Calculated properties

MoW$_3$S$_8$ (No. 187) / PBE+D3(BJ) / volume: 17.4 Å³/atom
GeHf$_2$N$_4$ (No. 160) / SevenNet-0 (machine-learned potential) / volume: 12.4 Å³/atom
MoW$_2$Si$_6$ (No. 21) / PET-OMAD-S (machine-learned potential) / volume: 13.3 Å³/atom
CuAu-ordered GaAlAs2 (P-4m2), -0.5% biaxial strain in the (001) plane / LDA / volume: 22.0 Å³/atom
Al$_2$InN$_2$As (No. 156) / r2SCAN / volume: 15.8 Å³/atom
TiSiN$_2$O (No. 9) / r2SCAN / volume: 14.0 Å³/atom
In$_2$PSb (No. 160), P = 4 GPa / PBE / volume: 29.0 Å³/atom
Ni$_2$Ba$_3$O$_5$F$_2$ (No. 139) / PBE+U / volume: 15.1 Å³/atom
Ga2NP (R3m) / MACE-MPA-0 (machine-learned potential) / volume: 16.2 Å³/atom
NaHF2 (R-3m) / SevenNet-0 (machine-learned potential) / volume: 12.3 Å³/atom [experiment: volume 11.98 Å³/atom (diffraction)]
Ta2NbCo9 (P-3m1), +1.5% uniaxial strain along [11-20] / PET-OMat-S (machine-learned potential) / volume: 12.1 Å³/atom
Si3GeSn2 (P3m1) / PET-OMat-S (machine-learned potential) / volume: 25.5 Å³/atom
Al$_4$SeS$_3$ (No. 164), P$\bar{3}$m1 configuration, 17% heteroatomic pairs / PBE+D3(BJ) / volume: 22.2 Å³/atom
ZnCuO$_2$ (No. 160) / PBE / volume: 12.0 Å³/atom
Pt$_4$CoFe$_3$ (No. 12), +0.5% strain applied along the [001] axis / EAM (force field) / volume: 12.9 Å³/atom
Al2PAs (Pmm2) / PET-OMAD-S (machine-learned potential) / volume: 21.6 Å³/atom
NbTa$_5$ (No. 10), -2.4% strain applied along the [001] axis / PBEsol / volume: 17.5 Å³/atom
Ga$_3$InSb$_4$ (No. 38), P = 4 GPa / r2SCAN / volume: 28.4 Å³/atom
RhV$_3$Na$_3$O$_8$ (No. 12) / PBE+U / volume: 11.6 Å³/atom
TiGeSi$_2$N$_4$O$_2$ (No. 1), +2.4% strain applied along the [010] axis / MACE-MPA-0 (machine-learned potential) / volume: 13.6 Å³/atom
ReMo$_3$S$_8$ (No. 187) / GFN1-xTB (tight binding) (remark: doubtful: it relaxed to a cell whose proportions differ from the given one's by over 8%) / volume: 17.8 Å³/atom
CdZnCa$_4$Li$_2$ (No. 166), -3% equibiaxial strain in (0001) / PBEsol / volume: 25.7 Å³/atom
LiBe2SnGe (P4/nmm) / PBE / volume: 16.5 Å³/atom
wurtzite gallium nitride (No. 186) / PBE+D3(BJ) / volume: 11.5 Å³/atom [experiment: volume 11.52 Å³/atom (diffraction)]